DFT results

We ran LDA on a Nb dopant on a Te site (Nb_Te) (site 2 of 2) in weberite-type Ag2Te2O7 (on 1 of 8 sublattice sites) and found that its D(E) averaged from about 0.4 eV below to about 0.4 eV above E_F is 0.341 states/eV per atom. We ran HSE06 on an Ag dopant on an Ir site (Ag_Ir) (14-fold site) in RuIr2NiAl4 in #99 (on 1 of 8 sublattice sites) and found that its D(E) averaged from about 0.4 eV below to about 0.4 eV above E_F is 0.195 states/eV per atom. When a Se dopant on a S site (Se_S) (site 3 of 3) in Ag2GaS3 in #9 (on 1 of 24 sublattice sites) is calculated with LDA, the D(E) averaged from about 0.4 eV below to about 0.4 eV above E_F is 0.510 states/eV per atom. We ran HSE06 on a Sn dopant on a Bi site (Sn_Bi) in anti-ThCr2Si2-type La2BiO2 (on 1 of 5 sublattice sites) and found that its D(E) averaged from about 0.4 eV below to about 0.4 eV above E_F is 0.164 states/eV per atom. We ran r2SCAN on Pt8Cu3Ag in #115 (remark: doubtful) and found that its D(E) averaged from about 0.4 eV below to about 0.4 eV above E_F is 0.369 states/eV per atom. We ran r2SCAN on HfMo2S6 in #162 and found that its D(E) averaged from about 0.4 eV below to about 0.4 eV above E_F is 0.512 states/eV per atom. When a neutral Nb vacancy in TaNbFe2B2 in Amm2 (30-atom cell) is calculated with PBEsol, the D(E) averaged from about 0.4 eV below to about 0.4 eV above E_F is 0.502 states/eV per atom, the spin polarization around the Fermi energy is -9.19 %, the net spin magnetisation per cell is 19.61 μ_B and the maximum site-projected spin moment is 2.339 μ_B. When Al substituting for Mg in MgGa2 in I4/mmm (1 in 9) is calculated with HSE06 (remark: doubtful), the D(E) averaged from about 0.4 eV below to about 0.4 eV above E_F is 0.351 states/eV per atom. When an Ag dopant on a Pd site (Ag_Pd) in ScPdP in #157 (on 1 of 9 sublattice sites) is calculated with HSE06 (remark: doubtful: the average over energy may be far from the value at the Fermi level itself, and can even change the other way), the D(E) averaged from about 0.4 eV below to about 0.4 eV above E_F is 0.145 states/eV per atom. We ran HSE06 on MoTaS4 in #187 and found that its D(E) averaged from about 0.4 eV below to about 0.4 eV above E_F is 0.268 states/eV per atom. When a neutral Li vacancy in LiCa2RuO6 in P21/c (40-atom cell) is calculated with r2SCAN, the D(E) averaged from about 0.4 eV below to about 0.4 eV above E_F is 0.346 states/eV per atom, the spin polarization around the Fermi energy is 65.51 %, the net spin magnetisation per cell is 2.999 μ_B and the maximum site-projected spin moment is 0.466 μ_B. When Sn substituting for In (site 1 of 5) in Ba2AgIn7 in C222 (1 in 21) is calculated with rMS-RPBEl, the D(E) averaged from about 0.4 eV below to about 0.4 eV above E_F is 0.363 states/eV per atom. We ran optB88-vdW on Ba5Sr4Ca4 in #2 and found that its D(E) averaged from about 0.4 eV below to about 0.4 eV above E_F is 1.445 states/eV per atom. When a neutral Ni vacancy in ZrNi4Cu in F-43m (24-atom cell) is calculated with r2SCAN, the D(E) averaged from about 0.4 eV below to about 0.4 eV above E_F is 0.733 states/eV per atom. We ran PBEsol on neutral interstitial H (H_i) in Ca5Ge3H in #140 (36 atoms per supercell) (remark: doubtful: it relaxed to a cell whose proportions differ from the given one's by over 8%) and found that its D(E) averaged from about 0.4 eV below to about 0.4 eV above E_F is 0.445 states/eV per atom. We ran LDA on a Cd dopant on a Ca site (Cd_Ca) in inverse perovskite Ca3TlN (on 1 of 24 sublattice sites) (remark: doubtful) and found that its D(E) averaged from about 0.4 eV below to about 0.4 eV above E_F is 0.673 states/eV per atom. When a neutral Sc vacancy in Sc2Co2Si in C2/m (35-atom cell) is calculated with HSE06, the D(E) averaged from about 0.4 eV below to about 0.4 eV above E_F is 0.531 states/eV per atom. We ran PBEsol on a neutral Zn monovacancy (V_Zn) (site 2 of 2) in BaSrZn2 in #160 (28 atoms per supercell) and found that its D(E) averaged from about 0.4 eV below to about 0.4 eV above E_F is 0.957 states/eV per atom. We ran PBEsol+D3(BJ) on In3S4 in #141 and found that its D(E) averaged from about 0.4 eV below to about 0.4 eV above E_F is 0.334 states/eV per atom. When Ta3NbRu4 in #139 is calculated with optPBE-vdW, the D(E) averaged from about 0.4 eV below to about 0.4 eV above E_F is 1.050 states/eV per atom. We ran r2SCAN+D3(BJ)-ATM on Ca5Mg in #123 and found that its D(E) averaged from about 0.4 eV below to about 0.4 eV above E_F is 0.994 states/eV per atom. We ran r2SCAN on a Hf dopant on a Nb site (Hf_Nb) in TiNbWAl9 in #8 (on 1 of 5 sublattice sites) and found that its D(E) averaged from about 0.4 eV below to about 0.4 eV above E_F is 0.233 states/eV per atom. We ran vdW-DF on TaCo3Al2 in #123 (remark: doubtful: the average over energy may be far from the value at the Fermi level itself, and can even change the other way) and found that its D(E) averaged from about 0.4 eV below to about 0.4 eV above E_F is 0.575 states/eV per atom. We ran r2SCAN on tetragonal ZnV2O4 (remark: not the ground state) and found that its D(E) averaged from about 0.4 eV below to about 0.4 eV above E_F is 0.510 states/eV per atom, its spin polarization around the Fermi energy is 99.71 % and its maximum site-projected spin moment is 1.641 μ_B. In the lab, ZnV2O4 (I41/amd) shows an ordered moment of 0.65 μB (for V, 1.8 K, neutron powder diffraction).